DFT results

Formula	Space group	System	Theory	Remark	Result	measured
L12 Pt₃Cu	-	-	PBE	-	mean Fermi velocity 3.865 10⁵ m/s	-
GaScN2	R3m	on the lattice of GaAlN2	PBEsol	-	electron effective mass 0.27 m_e	-
simple cubic Bi	-	-	rSCAN	doubtful	density of states within about 0.4 eV of the Fermi level 0.580 states/eV per atom	-
β-HgS	-	-	PBE	-	volume 27.2 Å³/atom	volume = 25.05 Å³/atom (diffraction)
cubic GaP	-	2 GPa	PBEsol	-	elastic constant C44 69.82 GPa; Poisson's ratio (Hill average) 0.258; longitudinal speed of sound in a polycrystal 6.259 km/s; transverse speed of sound in a polycrystal 3.576 km/s; elastic Debye temperature 438.5 K	GaP (F-43m) at ambient pressure: C44 = 71.2 GPa, Poisson's ratio = 0.244 (isotropic average of measured elastic constants), longitudinal speed of sound = 6.33 km/s, transverse speed of sound = 3.75 km/s, Debye temperature = 446 K (300 K)
15R-SiC	R3m	-	GFN1-xTB (tight binding)	-	energy relative to the zinc blende structure 17.05 meV/atom	-
layered hexagonal ScN	-	-	r2SCAN	-	computed band gap 0.81 eV	ScN (Fm-3m): band gap = 0.9 eV
ordered AlAs₀.₅Sb₀.₅	P4̄m2	-	PBEsol	without LO-TO splitting	highest zone-center phonon 356 cm-1	-
Ag1 Al2 Cu1	Fm3̄m	-	PET-OMAD-S (machine-learned potential)	without LO-TO splitting	highest zone-center phonon 236 cm-1	-
Hf2 Pd1	I4/mmm	-	PBE	-	density of states within about 0.2 eV of the Fermi level 0.626 states/eV per atom; mean Fermi velocity 4.657 10⁵ m/s	-
CsZnPS4	I-4	-	PBEsol	-	volume 29.1 Å³/atom	-
Ge1 O2	I4₁/amd	-	PBE	-	volume 10.8 Å³/atom	Ge1 O2 (P42/mnm): volume = 9.26 Å³/atom (diffraction)